{"compound": "In2GaAlSb4", "space_group": "Pm", "system": "+1.6% biaxial strain in the (100) plane", "method": "PET-OMAD-S (machine-learned potential)", "atomic volume [Å^3/atom]": 32.0}
{"compound": "scandium indium nitride Sc5InN6", "space_group": "C2/m", "system": "under biaxial strain of -0.8% in the (001) plane", "method": "GGA-PBE", "harmonic mean of the directional hole effective masses [m_0]": 0.512, "strain-induced change in total energy [meV atom⁻¹]": 2.002, "half-trace of the in-plane stress tensor (compression negative) [GPa]": -3.270}
{"compound": "Ge2ZrNbO6", "space_group": "Pmm2", "method": "GGA-PBEsol", "formation energy per atom [eV per atom]": -2.08}
{"compound": "Cu3S2Se", "space_group": "P-6m2", "system": "under biaxial strain of -4.5% in the (0001) plane", "method": "SevenNet-l3i5 (machine-learned potential)", "strain-induced change in total energy [meV atom⁻¹]": 47.08, "half-trace of the in-plane stress tensor (compression negative) [GPa]": -10.15}
{"compound": "NdAuPb", "space_group": "P-3m1", "method": "r2SCAN+D3(BJ)", "calculated energy gap [eV]": 0.00}
{"compound": "lithium bismuth zirconium oxide LiBiZr2O6", "space_group": "P4/mmm", "method": "r²SCAN", "atomic volume [Å^3/atom]": 13.8}
{"compound": "Zr3GeO8", "space_group": "P-43m", "method": "MACE-MPA-0 (machine-learned potential)", "atomic volume [Å^3/atom]": 11.2, "measured": "Zr3GeO8 (I-42m): volume = 10.91 Å³/atom (diffraction)"}
{"compound": "ScSbSe2Te", "space_group": "R3m", "system": "+1.5% uniaxial strain along [1-100]", "method": "MACE-MPA-0+D3(BJ) (machine-learned potential)", "strain-induced change in total energy [meV atom⁻¹]": 0.910, "uniaxial stress (tension positive) [GPa]": 0.745}
{"compound": "lithium manganese cobalt oxide Li7Mn4CoO12", "space_group": "C2", "method": "GGA-PBEsol", "remark": "not the ground state; doubtful", "longest Li bond length in the first coordination shell [Å]": 2.184}
{"compound": "Mn2HgSn", "space_group": "Pmmm", "system": "+4.5% biaxial strain in the (100) plane, other dimensions held", "method": "GGA-PBE", "density of electronic states g(E) within roughly 0.4 eV on either side of the Fermi level [states/eV per atom]": 0.714, "max. atomic spin moment ms [μ_B]": 3.747, "half-trace of the in-plane stress tensor (compression negative) [GPa]": 5.396}
{"compound": "ordered Ge1.5Si1.5N4", "space_group": "Pm", "system": "-2.25% [010] uniaxial strain, lateral dimensions fixed", "method": "GGA-PBEsol", "strain-induced change in total energy [meV atom⁻¹]": 9.241, "uniaxial stress (tension positive) [GPa]": -11.45}
{"compound": "tantalum molybdenum nitride TaMoN2", "space_group": "P-6m2", "method": "SevenNet-0 (machine-learned potential)", "remark": "doubtful: it relaxed to a cell whose proportions differ from the given one's by over 8%", "frequency of the lowest Γ-point optical mode (negative values denote imaginary frequencies) [cm⁻¹]": 52.32}
{"compound": "MgGeO2", "space_group": "P4mm", "method": "GGA-PBEsol", "remark": "doubtful: it includes the strain energy of another functional's geometry", "formation energy per atom [eV per atom]": -1.67}
{"compound": "W4GaAlC2", "space_group": "P-6m2", "method": "optB88-vdW", "remark": "doubtful: it includes the strain energy of another functional's geometry", "formation energy per atom [eV per atom]": 0.04}
{"compound": "YScIn2N4", "space_group": "R-3m", "system": "-3% uniaxial strain along [11-20]", "method": "AM05", "calculated direct band gap [eV]": 1.788}
{"compound": "ordered Sn0.5Ge0.5", "space_group": "Pmma", "system": "uniaxial strain ε = -0.8% along [100]", "method": "GFN1-xTB (tight binding)", "strain-induced change in total energy [meV atom⁻¹]": 0.100, "uniaxial stress (tension positive) [GPa]": -0.377}